Simulation summary

We ran GGA-PBE on cubic perovskite CsPbI3 and found that its ΔH_f is -1.17 eV per atom. When CsPbI3 (Pnma) is measured, the formation enthalpy is -538.9 kJ/mol (solution calorimetry in DMSO). We ran GGA-PBE on TiCrS3 (#161) and found that its ΔH_f is -1.03 eV per atom. We ran revTPSS on Cr3Se4 (#12) (spins ferromagnetic) and found that its ΔH_f is -0.54 eV per atom. We ran PBE+D3(BJ) on NaCdP (#186) and found that its ΔH_f is -0.24 eV per atom.